Calculated properties

| Compound | Space group | System | Functional | Remark | Result | lab value |
|---|---|---|---|---|---|---|
| ZrMoN2 | R-3m | - | optB88-vdW | - | average volume per atom 11 Å^3/atom | - |
| SiMoN2 | R-3m | - | PBE | doubtful: it includes the strain energy of another functional's geometry | heat of formation -0.3 eV atom⁻¹ | - |
| Cu3NbSe2S2 | Cmm2 | -0.5% biaxial strain in the (001) plane | r2SCAN | - | longest center-to-vertex distance in the Se coordination polyhedron 2.476 Å; lattice strain Δd/d0 of the (001) planes 0.168 % | - |
| MoS2 | - | sheet | PBE0@PBE | - | calculated smallest direct gap 2.975 eV | - |
| AlYLu2O6 | R32 | - | MACE-MPA-0 (machine-learned potential) | - | Voigt–Reuss–Hill shear modulus 35.36 GPa; modulus of elasticity (Hill average) 96.98 GPa; single-crystal elastic constant C11 244.0 GPa; single-crystal elastic constant C12 151.9 GPa; single-crystal elastic constant C13 71.18 GPa; single-crystal elastic constant C33 140.4 GPa | - |
| GeCO4 | P4/nbm | - | PBE | - | average volume per atom 8 Å^3/atom | - |
| CaCdC2O6 | R-3 | - | PET-MAD-S 1.6 (machine-learned potential) | - | average volume per atom 12 Å^3/atom | - |
| Ta2MoCo9 | R3m | -0.8% biaxial strain in the (0001) plane | PBE | - | electronic density of states near the Fermi level (within about 0.4 eV) 0.938 states/eV per atom | - |
| Na4SnO4 | P-1 | +1% uniaxial strain along [001] | PBE | doubtful | mh* (harmonic average over directions) 7.569 m0 | - |
| Mg5ZnO6 | C2/m | -1.2% biaxial strain in the (001) plane | PBE+D3 | doubtful | mh* (harmonic average over directions) 1.605 m0 | - |
| SrCdAsI | Pmm2 | - | PBE+D3(BJ) | doubtful | mh* (harmonic average over directions) 2.409 m0 | - |
| InS | P63/mmc | - | PBE+D3(BJ) | - | average volume per atom 26 Å^3/atom | InS (Pnnm): volume 23.29 Å³/atom (diffraction) |